Computed values

marcasite-type copper diselenide(100) surface, slab thickness = 12.4 Å by DFT-PBE -> work function 4.96 eV
Mg3Au(0001) surface in P63/mmc, slab thickness = 17.2 Å by LDA+SOC (remark: doubtful: it includes the strain energy of another functional's geometry) -> surface energy 1.01 J/m²
PbSnS2 in R-3m, neutral Va_{Sn} center, calculated in a cell of 28 atoms by DFT-PBE -> mean outward shift of the defect site's first shell of neighbours 0.162 Å, largest shift of a host atom 0.202 Å
Bi2Sb2Se3Te3 in Cm, sheet, 1 layer by PBE+D3(BJ) (remark: doubtful) -> mean electron effective mass 0.11 electron masses
TaNb2V3N6 in P-6 by DFT-PBEsol -> density 8.100 g/cm³, mean distance to the nearest neighbour 1.970 Å, lattice constant a 5.039 Å, lattice constant c 5.628 Å, mean distance from Ta to its 6 nearest neighbours 2.147 Å, mean distance from Nb to its 6 nearest neighbours 2.118 Å
2H-stannic sulfide in P-3m1, two-dimensional (2D) nanosheet, 3-layer by PBE+D3(BJ) -> electron affinity 5.19 eV [measured: SnS2 (P-3m1): electron affinity 4.16 eV (single crystal, 300 K, slight surface contamination, possible band bending, XPS and IPES)]
As2Se3, sheet by DFT-PBEsol -> ionization potential 5.20 eV
ordered In0.5Al0.5P0.5As0.5(11-20) surface in R3m, slab thickness = 8.1 Å by HSE06@PBE -> electron affinity 3.75 eV
niobium iron antimonide half-Heusler(110) surface, slab thickness = 6.2 Å by DFT-r2SCAN -> computed band gap 0.00 eV [measured: bulk NbFeSb (F-43m): band gap 0.41 eV (room-temperature FTIR reflectance)]
ordered Cd0.6Hg0.2Mg0.1Zn0.1Te in Pm by DFT-PBE -> energy of mixing from Cd3HgZnTe5 and Cd3HgMgTe5 in the R3m structure -0.137 meV/atom
CoNiCu(100) surface in Imm2, slab thickness = 6.2 Å by DFT-PBEsol -> surface energy 2.49 J/m²
ordered WS1.5Se0.5 in Pm, two-dimensional (2D) nanosheet, 2-layer by PBE+D3(BJ) (remark: doubtful) -> ionization potential 4.76 eV
ordered In0.5Ga0.25Al0.25As in Pmm2, neutral Al_{As} center (next to 2 Al and 2 Ga), 32-atom simulation cell, with respect to the elemental phases by PET-OMat-S+D3(BJ) (machine-learned potential) -> formation energy 2.74 eV
Al2Si2O7 in C2/c by DFT-r2SCAN -> volume 10.5 Å³ per atom
ordered MgSn0.5Ge0.5N2 in Pc by DFT-PBEsol -> mean electronic relative permittivity 5.590, long-wavelength refractive index (mean over directions) 2.364
CoFe(100) surface in Cmmm, slab thickness = 5.6 Å by DFT-PBE -> net magnetic moment 2.34 μB per atom